First-principles data

Compound	Symmetry	System	Method	Remark	Result	experiment
BAl6P6Sb	R3m	-	r²SCAN	-	N(E) within ~0.4 eV of E$_F$ 0.086 states/eV per atom	-
Al$_2$Ti$_2$O$_7$ (aluminum titanium oxide)	C2/c, #15	at 3 GPa	r²SCAN	-	electron band mass 2.45 m_e	-
Cu-Ni compound Cu$_3$Ni	P4/mmm, #123	-	WC	-	N(E) within ~0.2 eV of E$_F$ 0.577 states/eV per atom; average band velocity magnitude at E$_F$ 4.869 10⁵ m/s	-
In$_3$Al$_2$N$_4$Sb	R3m, #160	at 1.5 GPa	GGA-PBEsol	-	cell volume per atom 16.2 Å3/atom	-
PtGe$_3$S$_4$	Pmmm, #47	-	GGA-PBEsol	-	enthalpy of formation -0.20 eV atom⁻¹	-
Pd$_3$Te$_8$ (palladium telluride)	R$\bar{3}$, #148	-	DFT-LDA	doubtful: it includes the strain energy of another functional's geometry	enthalpy of formation -0.26 eV atom⁻¹	-
MnCoPd2Pt8	I4mm	-	GGA-PBEsol	-	total magnetic moment per atom 0.48 μB per atom	-
In$_2$Te (indium telluride)	Fmm2, #42	+3.6% shear strain between [100] and [010]	PET-MAD-S 1.6 (machine-learned potential)	-	strain energy per atom 2.933 meV per atom; shear stress 0.796 GPa	-
C$_3$H$_6$CrN$_2$O$_6$	P2$_1$/m, #11	-1.5% biaxial strain in the (001) plane	rVV10	doubtful: the cell isn't fully relaxed	calculated E$_g$ (direct) 1.288 eV	-
Ti$_6$Ge$_2$Si	P$\bar{6}$2m, #189	-	PET-MAD-S 1.6 (machine-learned potential)	-	enthalpy of formation -0.71 eV atom⁻¹	-
rutile VO2	P42/mnm	+1.5% shear strain between [001] and [100]	HSE	-	total magnetic moment per atom 0.33 μB per atom	-
VPd5	Cmmm	-2.4% biaxial strain in the (100) plane	SOGGA	-	cell volume per atom 13.8 Å3/atom	-
LaRu$_2$In$_2$B (lanthanum ruthenium indium boride)	P4/mmm, #123	-	HSE	doubtful: it includes the strain energy of another functional's geometry	enthalpy of formation -0.51 eV atom⁻¹	-
Ti-Fe-In compound TiFe$_3$In$_2$	P4/mmm, #123	-	r²SCAN-L	doubtful	total magnetic moment per atom 0.79 μB per atom	-
C7BrF4N	Pna21	at 1 GPa	PET-OMAD-S+D3(BJ) (machine-learned potential)	-	cell volume per atom 12.8 Å3/atom	C7BrF4N (Pna21) at ambient pressure: volume 14.34 Å³/atom (180 K, diffraction)
Hf$_4$BP$_3$	Pm$\bar{3}$m, #221	-	LDA (VWN)	-	N(E) within ~0.2 eV of E$_F$ 0.369 states/eV per atom	-
TiPdSi$_2$ (titanium palladium silicide)	P4/mmm, #123	-	r²SCAN	-	cell volume per atom 14.0 Å3/atom	-
SrPdSn4	Cmcm	-	PET-OMAD-S (machine-learned potential)	without LO-TO splitting	highest Γ-point phonon frequency 173 cm⁻¹	-
C$_{12}$H$_{14}$Cl$_2$P$_2$O$_8$	P$\bar{1}$, #2	-	r²SCAN+D3(BJ)	doubtful	reciprocal of the direction-averaged inverse hole effective mass 3.218 m_e	-
Ge$_2$SnS$_3$	P$\bar{3}$m1, #164	-	GGA-PBEsol	-	lowest zone-center optical phonon frequency (negative if imaginary) -73.34 cm⁻¹	-
TaNb$_6$VC$_4$ (tantalum niobium vanadium carbide)	P3m1, #156	-	GGA-PBEsol	-	cell volume per atom 13.4 Å3/atom	-
GaAl$_2$P$_3$ (gallium aluminum phosphide)	Cc, #9	-2% uniaxial strain along [100]	GGA-PBEsol	-	reciprocal of the direction-averaged inverse hole effective mass 0.314 m_e; strain energy per atom 3.308 meV per atom; uniaxial stress σ (positive in tension) -2.537 GPa	-
La-Au-Zn compound LaAu$_2$Zn$_2$	I4/mmm, #139	-	GGA-PBEsol	without LO-TO splitting	highest Γ-point phonon frequency 164 cm⁻¹	-
alpha-mercury sulfide	-	-	vdW-DF	-	cell volume per atom 24.2 Å3/atom	volume 23.55 Å³/atom (diffraction)